Simulation summary

Compound, Space group, System, Functional, Remark, Result, measured
Nb1 Ru2 Ti1, P4/mmm, "neutral titanium monovacancy, supercell size: 32 atoms, reference: pure elements", LDA, doubtful: it includes the strain energy of another functional's geometry, formation energy 2.4 eV, -
δ-AuSn, -, "(11-20) surface, 6.5-Å-thick slab", LDA, -, surface energy 0.9 J/m2, -
argutite (germanium dioxide), -, "(001) surface, 5.8-Å-thick slab", LDA, -, calculated band gap 2.5 eV, "bulk GeO2 (rutile, P42/mnm): band gap 4.6 eV"
As1 Ga5 N2 P2, R3m, "(11-20) surface, 3.6-Å-thick slab", r²SCAN, -, calculated band gap 2.5 eV, -
LiAsF6 (lithium hexafluoroarsenate), R-3, "ruthenium dopant on an arsenic site, site fraction 1/4", PBE, -, net spin moment of the cell 3 μB, -
ferroelectric orthorhombic zirconia, -, "(100) surface, 8.0-Å-thick slab", PBEsol, -, ionization potential 7.2 eV, -
ordered MoSe0.75Te1.25, Cm, "arsenic dopant on a tellurium site (site 3 of 5), doped with 20% arsenic", rVV10, -, mean distance from the doped site to its 3 nearest neighbours 2.547 Å; change in volume per atom -4.392 %, -
B4 Sc1 Ta1, Pmmm, "hafnium dopant on a scandium site, site fraction 1/4", RPBE, -, density of states within about 0.4 eV of the Fermi level 0.145 states/eV per atom, -
Na3AsS4 (sodium thioarsenate), I-43m, "(001) surface, 17.5-Å-thick slab", HSE06@PBE, -, ionization potential 6.7 eV, -
MoReS2Te2, Imm2, "(110) surface, 5.1 Å film", PBE, -, work function 4.6 eV, -
In, Im-3m, "(001) surface, 9.5 Å film", PBE, -, work function 3.8 eV, In (I4/mmm): work function 4.12 eV
ordered In0.5Al0.5ScO3, R3, -, MACE-MPA-0 (machine-learned potential), -, formation energy -3.0 eV/atom, -
Ge2 H1 Si2, -, freestanding sheet, PBE, -, ionization potential 4.4 eV, -
alpha-alane (aluminum hydride), -, "tin dopant on an aluminum site, (0001)-oriented, in-plane biaxial strain of -1.6%, 1 of 16 sites doped", r²SCAN, -, calculated widest gap near the Fermi level 2.026 eV; calculated gap between filled and empty levels 0.000 eV, "undoped AlH3 (R-3c): optical gap 3.72 eV (powder, UV-vis diffuse reflectance absorption edge)"
antifluorite lithium telluride, Fm-3m, "arsenic dopant on a tellurium site, doped with 25% arsenic", PBEsol, "doubtful: the moment doesn't fit the electron count, so bands are partly filled on this k-mesh", net spin moment of the cell 0.531 μB; largest spin moment on one atom 0.135 μB, -
CuO (cupric oxide), P42/mmc, "neutral native oxygen interstitial, cell size N_atoms = 32", PBEsol, -, density of states within about 0.4 eV of the Fermi level 0.511 states/eV per atom, -